Calculated properties

| compound | space group | system | functional | remark | result | experiment |
|---|---|---|---|---|---|---|
| WSSe | P-6m2 | - | rVV10 | without LO-TO splitting | maximum zone-center phonon frequency (no LO-TO splitting) 403 1/cm | WSSe (Janus 2H-type monolayer, P3m1): highest zone-centre phonon 423 cm⁻¹ (monolayer, 10 K, Raman) |
| Hg2InAlI4 | P1 | +2.25% biaxial strain in the (001) plane | DFT-HSE06 | without LO-TO splitting | maximum zone-center phonon frequency (no LO-TO splitting) 338 1/cm | - |
| L10 CoPd | - | - | mBEEF | not the ground state | density of electronic states g(E) within roughly 0.4 eV on either side of the Fermi level 1.458 states/eV per atom; maximum spin magnetic moment on a single atom 2.171 Bohr magnetons | CoPd (phase not stated): ordered moment 2 μB (for Co, neutron diffraction) |
| Mg<sub>4</sub>ZnSe<sub>2</sub>Te<sub>3</sub> | R3m, rhombohedral | - | PET-OMat-S (machine-learned potential) | - | atomic volume 30.6 Å^3/atom | - |
| Ba<sub>2</sub>MoZnN | P4/mmm, tetragonal | - | DFT-r2SCAN | doubtful | atomic volume 27.4 Å^3/atom | - |
| CuInSn | P6<sub>3</sub>mc, hexagonal | - | PET-OMat-S (machine-learned potential) | - | E<sub>f</sub> 0.06 eV per atom | - |
| TiPtSi | F-43m | at 3 GPa | DSH | - | calculated minimum direct band gap 2.571 eV | - |
| ordered Mg<sub>0.25</sub>Hg<sub>0.75</sub>O | Cmmm, orthorhombic | - | DFT-PBEsol | - | density of electronic states g(E) within roughly 0.4 eV on either side of the Fermi level 0.142 states/eV per atom; highest Γ-point phonon frequency of the simulation cell 408.9 1/cm | - |
| TiFe<sub>3</sub>CoAu | R3m, rhombohedral | - | TM | doubtful | density of electronic states g(E) within roughly 0.4 eV on either side of the Fermi level 0.851 states/eV per atom; degree of spin polarisation around E<sub>F</sub> -42.27 %; maximum spin magnetic moment on a single atom 2.315 Bohr magnetons | - |
| CaSnSeO6 | P312 | - | DFT-PBEsol | - | hole effective mass m<sub>h</sub>* harmonically averaged over directions 3.743 m_e; G<sub>Hill</sub> 53.32 GPa; VRH-averaged elastic modulus E 137.3 GPa; elastic stiffness coefficient c<sub>11</sub> 249.1 GPa; elastic stiffness coefficient c<sub>12</sub> 118.8 GPa | - |
| hexagonal sodium antimonide | - | - | PET-OMAD-S (machine-learned potential) | - | elastic stiffness coefficient c<sub>44</sub> 8.94 GPa; Poisson's ratio (Voigt–Reuss–Hill average) 0.231; polycrystalline longitudinal sound velocity 3.652 km/s; transverse acoustic velocity v<sub>T</sub> in polycrystalline form 2.160 km/s; θ<sub>D</sub>^el 232.1 K | - |
| Y<sub>2</sub>O<sub>3</sub> (yttrium oxide) | Pbcn, orthorhombic | at a pressure of 15 GPa | DFT-r2SCAN | - | frequency of the lowest Γ-point optical mode (negative values denote imaginary frequencies) 89.59 1/cm; ⟨ε<sub>∞</sub>⟩ 4.043; directionally averaged long-wavelength refractive index 2.011 | Y2O3 (Ia-3) at ambient pressure: electronic permittivity 3.64, refractive index 1.92 (mean index) |
| GeBi<sub>2</sub>Te<sub>4</sub> | R-3m, rhombohedral | - | GFN1-xTB (tight binding) | - | atomic volume 28.1 Å^3/atom | volume 29.61 Å³/atom (diffraction) |
| GeC (germanium carbide) | P4<sub>2</sub>/mnm, tetragonal | lattice fixed to that of SiC | DFT-HSE06 | - | frequency of the lowest Γ-point optical mode (negative values denote imaginary frequencies) -49.49 1/cm | - |
| Al<sub>4</sub>P<sub>2</sub>AsSb | Pmm2, orthorhombic | - | PBEsol+D3(BJ)-ATM+SOC | - | highest Γ-point phonon frequency of the simulation cell 414.2 1/cm | - |
| LuLi<sub>2</sub>GaS<sub>4</sub> | I-4, tetragonal | - | r2SCAN+D4 | - | atomic volume 22.0 Å^3/atom | - |
| ordered Mg<sub>0.25</sub>Cd<sub>0.75</sub>Ge<sub>2</sub> | R-3m, rhombohedral | - | MACE-MPA-0 (machine-learned potential) | - | bulk elastic modulus 44 GPa | - |
| V2W3 | R-3m | - | MACE-MPA-0 (machine-learned potential) | - | G<sub>Hill</sub> 98.22 GPa; VRH-averaged elastic modulus E 266.0 GPa; elastic stiffness coefficient c<sub>11</sub> 423.3 GPa; elastic stiffness coefficient c<sub>12</sub> 233.7 GPa; elastic stiffness coefficient c<sub>13</sub> 248.8 GPa; elastic stiffness coefficient c<sub>33</sub> 424.4 GPa | - |
| Zn<sub>2</sub>GeSiN<sub>4</sub> | I-4, tetragonal | biaxially strained by -1% in the (001) plane | DFT-PBEsol | - | atomic volume 10.6 Å^3/atom | - |
| GaAl<sub>3</sub>PAs<sub>3</sub> | Cm, monoclinic | biaxially strained by -0.5% in the (010) plane | DFT-r2SCAN | - | cell parameter a 13.12 Å; unit cell dimension b 3.990 Å; unit-cell parameter c 6.853 Å; ρ 3.821 g/cm^3; mean NN distance 2.408 Å; min. P–1NN distance 2.371 Å | - |
| Hf<sub>3</sub>ZrB<sub>2</sub>S<sub>2</sub> | P3m1, trigonal | - | MACE-MPA-0 (machine-learned potential) | - | frequency of the lowest Γ-point optical mode (negative values denote imaginary frequencies) 63.84 1/cm | - |
| AgCuIn<sub>2</sub>Te<sub>4</sub> | I-42m, tetragonal | biaxially strained by +2% in the (001) plane | DFT-r2SCAN | doubtful: the gap is so narrow that the bands may be crossed or inverted | calculated minimum direct band gap 0.102 eV | - |
| TaNb2Ru6Pt3 | C2/m | - | DFT-PBEsol | - | density of electronic states g(E) within roughly 0.4 eV on either side of the Fermi level 0.729 states/eV per atom; G<sub>Hill</sub> 175.5 GPa; VRH-averaged elastic modulus E 441.5 GPa; highest Γ-point phonon frequency of the simulation cell 235.3 1/cm; ΔE<sub>mix</sub> vs. P4/mmm NbRu<sub>2</sub>Pt and P4/mmm TaRu<sub>2</sub>Pt 0.007 meV atom⁻¹; Poisson's ratio (Voigt–Reuss–Hill average) 0.258 | - |
| anti-ThCr2Si2-type Er<sub>2</sub>BiO<sub>2</sub> | I4/mmm, tetragonal | - | DFT-r2SCAN | - | atomic volume 20.4 Å^3/atom | - |